crystal, case, theory, a-axis lattice constant [Å], length of lattice vector c [Å], density ρ [g/cc], avg. NN distance rNN [Å], shortest Fe nearest-neighbour distance [Å], distance from iron to the furthest atom in its first coordination sphere [Å], expt.
siderite (iron(II) carbonate), +0.8% equibiaxial strain in (0001), DFT (PBEsol), 4.712, 14.74, 4.071, 1.459, 2.118, 2.118, "unstrained FeCO3 (R-3c): a = 4.689, c = 15.373 Å (diffraction); unstrained FeCO3 (siderite, R-3c): density = 4 g/cm³ (specific gravity of mineral)"